Simulation summary

We ran Tsu-Esaki tunnelling with the PBEsol/HSE06 barrier and PBEsol band mass on the TiC electrode on HfO2/SiO2 (2.1 nm/0.5 nm) with 1 cap-plane Al, 3 oxygen-plane and 4 contact-plane vacancies, and the second plane containing both 3 N and 1 O and found that its log₁₀ of the gate dielectric leakage is -6.86 A/cm².
In experiments on LaAuGe (P63mc), the volume is 23.45 Å³/atom (diffraction). We ran DFT (PBE) on LaAuGe (P6_3mc, #186) and found that its V/N is 24 A^3/atom.
We ran DFT (PBEsol) on ZnIr2Se4 (Fd-3m, #227) and found that its net magnetic moment μ is 0.0 μB per atom.
We ran DFT (r2SCAN) on LuBe2B2C (I4/mmm, #139) and found that its ΔEf is -0.3 eV atom⁻¹.
We ran DFT (PBEsol) on Ir/GaP(110) and found that its work of separation per unit area is 5.75 J m-2 and its Fermi-level pinning factor S is 0.083.
When a (100)-oriented CaSnI4 surface (C2/m, #12) is calculated with DD-RSH-CAM, with the vacuum from r2SCAN+rVV10, the EA (DD-RSH-CAM) is 3.01 eV and the IP (DD-RSH-CAM, most stable surface) is 6.21 eV.
We ran GW (G0W0 from r2SCAN) on K2SbF5 (potassium pentafluoroantimonate) (Cmcm, #63) and found that its calculated band gap is 8.3 eV.
As measured, IrTe2 (C2) has a volume of 23.77 Å³/atom (100 K, diffraction). We ran DFT (r2SCAN) on IrTe2 (iridium ditelluride) (P-1, #2) and found that its V/N is 25 A^3/atom.